Simulation summary

With DFT (PBEsol), we obtain for Ge3Si [P-6m2, no. 187] (-3% uniaxial strain along [0001]) a mean atomic volume of 21.7 Å³/atom.
With DFT (PBE), we obtain for A15 V3Pb [Pm-3n, no. 223] (+0.8% uniaxial strain along [111]) a mean atomic volume of 15.8 Å³/atom. In the lab, unstrained V3Pb (Pm-3n) shows a volume of 15.04 Å³/atom (diffraction).
Calculations on Hf3ZrO8 [Pmm2, no. 25] with SevenNet-l3i5 (machine-learned potential) yield a mean atomic volume of 11.4 Å³/atom.
Calculations on MoPtNi [Imm2, no. 44] (-1% uniaxial strain along [001]) with SevenNet-0 (machine-learned potential) yield a mean atomic volume of 13.9 Å³/atom.
Calculations on YScPt2Ga10 [Pmmm, no. 47] with DFT-LDA yield a mean atomic volume of 17.1 Å³/atom.
Calculations on potarite (PdHg) [P4/mmm] with DFT (PBEsol) yield a mean atomic volume of 17.1 Å³/atom. When it is measured, the volume is 16.91 Å³/atom (diffraction).
With PBE+U, we obtain for Li2PtP2O7 [Imma, no. 74] a mean atomic volume of 12.9 Å³/atom.
Calculations on InGaAlSb3 [P3m1] with DFT (PBE) yield a mean atomic volume of 32.2 Å³/atom.